DFT results

AM05 predicts that Ba6PtAg (Amm2) (remark: doubtful: it includes the strain energy of another functional's geometry) has a heat of formation of -0.2 eV atom⁻¹.
HSE06 gives PtPdNi2Si2 (P4mm) a computed E_gap of 0.0 eV.
HSE06 gives ordered ZnSe0.25S0.5Te0.25 (Cm) a computed smallest valence-to-conduction band gap at the same k-point of 1.688 eV.
MACE-MPA-0 (machine-learned potential) gives LaO2 (Amm2) a volume of 16 Å^3/atom.
r2SCAN gives Al4RhNi (I422) a volume of 15 Å^3/atom.
r²SCANh gives Na3Ag2AuF6 (C2/m) (-0.8% biaxial strain in the (001) plane) a computed E_gap of 3.2 eV.
r2SCAN predicts that Ga5P3Sb2 (R3m) has a volume of 24 Å^3/atom.
PBEsol predicts that Hf3ZrN4 (Pmmm) (remark: without LO-TO splitting) has a highest optical phonon frequency at Γ of 543 1/cm.
In the lab, unstrained MoN (P63mc) shows a volume of 10.01 Å³/atom (diffraction). rev-vdW-DF2 gives MoN (P6_3/mmc) (+1% axial strain in the [0001] direction) a volume of 10 Å^3/atom.
PBEsol predicts that BaLi2AlS4 (I222) (remark: without LO-TO splitting) has a highest optical phonon frequency at Γ of 410 1/cm.
LDA predicts that Ca3BSbO3 (P6_3/mmc) has a computed E_gap of 2.1 eV.
PBEsol0 gives TiAuAl (F-43m) a lowest optical phonon frequency at Γ (imaginary shown as negative) of 240.8 1/cm.
When TiO2 (I41/amd) is measured, the exciton binding is 0.18 eV (for the direct exciton, relative to the direct gap, at 20 K, by photoemission and ellipsometry, on an n-doped single crystal). When unstrained TiO2 (anatase, I41/amd) is measured, the refractive index is 2.56 (single crystal, at 589 nm, natural mineral). HSE06+BSE predicts that anatase TiO2 (I41/amd) (+2% biaxial strain in the (100) plane, other dimensions held) has a binding energy of the first direct exciton of 0.341 eV, an E_opt (first bright exciton) of 3.524 eV and a refractive index at λ = 589 nm from the Bethe–Salpeter equation of 2.580.
r2SCAN gives K2Ag2ZrSe4 (C2/m) a calculated density of 5.052 g/cm³, an avg. NN distance rNN of 2.797 Å, an a-axis length of 15.31 Å, a lattice parameter b of 4.086 Å, a unit-cell parameter c of 7.883 Å and a β angle of the conventional unit cell of 110.9 °.
mTASK gives Na2Ga2SSe3 (C2) a computed E_gap of 4.1 eV.
As measured, unstrained HgTe (F-43m) has a volume of 33.50 Å³/atom (diffraction). LAK gives HgTe (F-43m) (biaxially strained by +1.2% in the (001) plane) a volume of 38 Å^3/atom.
r2SCAN predicts that Ba2AuAs (R3m) has a computed E_gap of 0.9 eV.
r2SCAN predicts that ordered PbS0.4Te0.6 (C2/m) has an average first-shell bond length around the Pb site of 3.156 Å.
r2SCAN gives YScIn2N4 (Cm) an a-axis length of 11.00 Å, a lattice parameter b of 3.328 Å, a unit-cell parameter c of 5.710 Å, a calculated density of 6.757 g/cm³, an avg. NN distance rNN of 2.296 Å and a β angle of the conventional unit cell of 99.33 °.
r2SCAN predicts that B4P3Sb (P3m1) (remark: without LO-TO splitting) has a highest optical phonon frequency at Γ of 800 1/cm.
As measured, unstrained GdScO3 (Pnma) has a highest zone-centre phonon of 669 cm⁻¹ (single crystal, polarized Raman scattering at room temperature). HSE06 gives orthorhombic GdScO3 (-3% axial strain in the [001] direction) (remark: without LO-TO splitting) a highest optical phonon frequency at Γ of 679 1/cm.
PBEsol gives ordered Ga0.5Al0.5As0.5Sb0.5 (P3m1) a volume of 26 Å^3/atom.
OFR2 gives MnPtAg (I4mm) a near-Fermi-level density of states (DOS, window half-width ≈ 0.2 eV) of 0.453 states/eV per atom, a mean Fermi velocity ⟨vF⟩ of 5.191 10⁵ m/s, a spin polarization ratio near the Fermi energy of -24.78 % and a highest spin magnetic moment among all atomic sites of 3.846 μ_B.
LDA gives NaBrF4 (I-4) (remark: doubtful) a harmonic average of the effective mass of holes over crystal directions of 5.806 m_0.
PBEsol gives BeTa (Cmcm) a volume of 13 Å^3/atom.
Experimentally, Zn2GeO4 (R-3) has a band gap of 4.9 eV (300 K). Hartree-Fock predicts that Zn2GeO4 (I-42d) has a computed E_gap of 12.8 eV.
Stillinger-Weber (force field) gives CdHg4Se5 (I-4) a lowest optical phonon frequency at Γ (imaginary shown as negative) of 62.88 1/cm.
PBEsol gives CsZn4BiAs2 (P4/mmm) (pressurized to 1.5 GPa) (remark: without LO-TO splitting) a highest optical phonon frequency at Γ of 215 1/cm.
DD-RSH-CAM predicts that ordered Ba0.8Ca0.2Se (R-3m) has a computed E_gap of 3.0 eV.
HSE06 gives LuFe2Si2 (I4/mmm) a volume of 14 Å^3/atom.
r2SCAN gives ordered BaS0.25Se0.75 (Cmmm) (biaxially strained by -1.2% in the (100) plane) (remark: without LO-TO splitting) a highest optical phonon frequency at Γ of 180 1/cm.
PBEsol gives HfTiZnIn (P4mm) a near-Fermi-level density of states (DOS, window half-width ≈ 0.2 eV) of 0.922 states/eV per atom, a mean Fermi velocity ⟨vF⟩ of 2.737 10⁵ m/s, a Hill shear modulus of 53.05 GPa, a modulus of elasticity (Hill average) of 137.6 GPa, an elastic constant C11 of 164.5 GPa and an elastic constant C12 of 85.53 GPa.